Simulation summary

When Ta3NbRh4 in I4/mmm is calculated with DFT (r2SCAN), the cell volume per atom is 15.6 A^3/atom. When CsRbHgGeSe4 in I222 is calculated with DFT (PBEsol), the cell volume per atom is 30.3 A^3/atom. When Ta2VSi2Ge in Cmmm is calculated with PET-MAD-S 1.6 (machine-learned potential), the cell volume per atom is 15.2 A^3/atom. We ran r2SCAN-L on HfZr3Ga4Sb4 in I4mm and found that its cell volume per atom is 21.8 A^3/atom. When As5P3 in P3m1 is calculated with optPBE-vdW, the cell volume per atom is 25.3 A^3/atom. We ran HISS+SOC on Ga4PAs2Sb in R3m and found that its cell volume per atom is 23.2 A^3/atom. When Nb4Mo3Ir in Pmmm is calculated with DFT (PBEsol), the cell volume per atom is 16.2 A^3/atom. When LaBiO4 in I41/a is calculated with DFT-LDA, the cell volume per atom is 14.2 A^3/atom. When Hf3SeS in Cmcm is calculated with PET-OMat-S (machine-learned potential), the cell volume per atom is 21.7 A^3/atom. When Tl2Ga2S3Te in P3m1 (at 2 GPa) is calculated with HSE06+D3(BJ), the cell volume per atom is 24.3 A^3/atom. We ran PET-OMat-S (machine-learned potential) on InPS4 in I-4 and found that its cell volume per atom is 26.3 A^3/atom. As measured, InPS4 (I-4) has a volume of 23.87 Å³/atom (diffraction). When SrCdSi in I-4m2 is calculated with DFT (PBEsol), the cell volume per atom is 25.8 A^3/atom. We ran DFT (PBEsol) on SnZrI6 in R-3 and found that its cell volume per atom is 38.6 A^3/atom. When MgZn2S3 in I-4m2 (at 2 GPa) is calculated with PBEsol+D3, the cell volume per atom is 19.3 A^3/atom. When InGa3P3Sb in R3m is calculated with DFT (r2SCAN), the cell volume per atom is 23.6 A^3/atom. When cubic antiperovskite Ca3GeO in Pm-3m is calculated with r2SCAN+rVV10, the cell volume per atom is 20.6 A^3/atom. Experimentally, it has a volume of 21.14 Å³/atom (diffraction).